{"formula": "Sc2GeO5", "sg": "C2/c", "xc": "PET-OMat-S (machine-learned potential)", "V/N [Å^3/atom]": 13.1, "experiment": "volume 12.69 Å³/atom (diffraction)"}
{"formula": "Pb4ZnS2Se3", "sg": "R-3m", "xc": "HSE", "V/N [Å^3/atom]": 26.0}
{"formula": "Ru2NiRhAl2 intermetallic", "sg": "P4mm", "case": "under 5 GPa", "xc": "GGA-PBEsol", "V/N [Å^3/atom]": 12.5}
{"formula": "Fe2P2O7", "sg": "C2/m", "case": "under uniaxial strain of +0.5% in the [010] direction", "xc": "LDA", "V/N [Å^3/atom]": 10.5, "experiment": "unstrained Fe2P2O7 (P21/c): volume 10.37 Å³/atom (296 K, diffraction)"}
{"formula": "Au2ZnSiS2Te2", "sg": "C2", "xc": "GGA-PBEsol", "V/N [Å^3/atom]": 24.0}
{"formula": "MnNi5Ga6 intermetallic", "sg": "Immm", "xc": "GGA-PBEsol", "remark": "not the ground state", "V/N [Å^3/atom]": 12.0}
{"formula": "MoCo4Al5", "sg": "P4/mmm", "case": "-1% biaxial strain in the (100) plane", "xc": "r²SCAN", "V/N [Å^3/atom]": 11.9}
{"formula": "Ta2RuPt intermetallic", "sg": "Cmmm", "case": "under uniaxial strain of -1.6% in the [001] direction", "xc": "GGA-PBEsol", "V/N [Å^3/atom]": 15.7}
{"formula": "Sc4Pt3Zn intermetallic", "sg": "P4/mmm", "xc": "r²SCAN", "V/N [Å^3/atom]": 17.9}
{"formula": "Hf6AlGaN (hafnium aluminum gallium nitride)", "sg": "P3m1", "xc": "GGA-PBEsol", "V/N [Å^3/atom]": 17.9}
{"formula": "C15 ScNi2", "case": "under uniaxial strain of -1% in the [001] direction", "xc": "r²SCAN+rVV10", "V/N [Å^3/atom]": 13.2, "experiment": "unstrained ScNi2 (Fd-3m): volume 13.84 Å³/atom (diffraction)"}
{"formula": "CuTlS2", "sg": "P-4m2", "xc": "GGA-PBEsol", "V/N [Å^3/atom]": 21.8, "experiment": "CuTlS2 (I-42d): volume 21.87 Å³/atom (diffraction)"}
{"formula": "1T-NbSe2", "xc": "vdW-DF-C09", "V/N [Å^3/atom]": 21.5, "experiment": "NbSe2 (P-6m2): volume 22.24 Å³/atom (diffraction)"}
{"formula": "CoGe2", "sg": "I4/mcm", "xc": "PET-OMat-S (machine-learned potential)", "V/N [Å^3/atom]": 14.2}
{"formula": "BaAg2Pd intermetallic", "sg": "Cmcm", "case": "biaxial ε_∥ = -0.8%, (100) plane", "xc": "r²SCAN", "V/N [Å^3/atom]": 24.7}
{"formula": "Ni2Mo3O8 (nickel molybdenum oxide)", "sg": "P63mc", "case": "biaxial ε_∥ = +1%, (0001) plane", "xc": "r²SCAN", "remark": "doubtful: this method may have relaxed the cell to another structure than the given one", "V/N [Å^3/atom]": 11.3}
{"formula": "Ni2CoCuIn2 intermetallic", "sg": "P3m1", "case": "biaxial ε_∥ = +3%, (0001) plane", "xc": "GGA-PBEsol", "V/N [Å^3/atom]": 14.0}
{"formula": "AgCSe3", "sg": "R-3c", "xc": "MACE-MPA-0 (machine-learned potential)", "remark": "doubtful: it relaxed to a cell whose proportions differ from the given one's by over 8%", "V/N [Å^3/atom]": 23.3}
{"formula": "Hf2IrSi2 (hafnium iridium silicide)", "sg": "C2/m", "case": "under 4 GPa", "xc": "MACE-MPA-0 (machine-learned potential)", "V/N [Å^3/atom]": 16.2}
{"formula": "NaTiS2 (sodium titanium sulfide)", "sg": "P-3m1", "xc": "GGA-PBEsol", "V/N [Å^3/atom]": 17.6, "experiment": "NaTiS2 (R-3m): volume 17.87 Å³/atom (diffraction)"}
{"formula": "Ag2Hg2TiS4", "sg": "I-42m", "xc": "HSE", "remark": "doubtful: it relaxed to a cell whose proportions differ from the given one's by over 8%", "V/N [Å^3/atom]": 24.8}
{"formula": "Nb2MoAl12", "sg": "Cm", "case": "-0.5% uniaxial strain along [010]", "xc": "GGA-PBEsol", "V/N [Å^3/atom]": 16.4}
{"formula": "Eu2MgZnAl6 intermetallic", "sg": "C222", "case": "biaxial ε_∥ = -1.5%, (100) plane", "xc": "HISS", "V/N [Å^3/atom]": 21.4}
{"formula": "Ni4Rh5Cu intermetallic", "sg": "P4/mmm", "xc": "r²SCAN", "V/N [Å^3/atom]": 12.3}
{"formula": "Li2MgSiS4", "sg": "I-4", "xc": "r²SCAN", "V/N [Å^3/atom]": 20.2}
{"formula": "Cu2ZnGeSe4", "sg": "Fmm2", "xc": "r²SCAN", "V/N [Å^3/atom]": 21.8, "experiment": "Cu2ZnGeSe4 (I-42m): volume 21.73 Å³/atom (diffraction)"}
{"formula": "MgCdS2 (magnesium cadmium sulfide)", "sg": "P4/mmm", "case": "under 12 GPa", "xc": "HSE", "V/N [Å^3/atom]": 17.0}
{"formula": "In5AlP2As4", "sg": "P4mm", "xc": "GGA-PBEsol", "V/N [Å^3/atom]": 21.2}
{"formula": "C5H3ClN2O2", "sg": "P1", "case": "at 4 GPa", "xc": "r²SCAN+D4", "V/N [Å^3/atom]": 9.6, "experiment": "C5H3ClN2O2 (P1) at ambient pressure: volume 11.50 Å³/atom (100 K, diffraction)"}
{"formula": "ScN (scandium nitride)", "sg": "P-6m2", "xc": "SevenNet-l3i5 (machine-learned potential)", "V/N [Å^3/atom]": 11.8, "experiment": "ScN (Fm-3m): volume 11.39 Å³/atom (diffraction)"}
{"formula": "Ag8In3Sn intermetallic", "sg": "R3m", "xc": "PET-MAD-S 1.6 (machine-learned potential)", "V/N [Å^3/atom]": 20.2}
{"formula": "TiMo5Al2 intermetallic", "sg": "P-4m2", "xc": "HSE", "V/N [Å^3/atom]": 15.0}